| Compound | Space group | Case | Theory | Theoretical smallest direct gap [eV] | expt. |
|---|---|---|---|---|---|
| trigonal Mg3P2 (magnesium phosphide) | P-3m1 | - | HSE06 | 2.611 | Mg3P2 (Ia-3): band gap = 1.6 eV (approximate value) |
| CsGaSe3 | P21/c | (010) surface, 12.8 Å film | PBE0@PBE | 3.644 | bulk CsGaSe3 (monoclinic, one-dimensional chains with diselenide units, P21/c): band gap = 2.17 eV (powder, UV/vis diffuse reflectance) |
| 1T-SnSSe | - | 2D slab, 4-layer | GLLB-SC | 1.472 | - |
| SnPtS2Se2 | C2/m | sheet, 2 layers | PBE | 0.960 | - |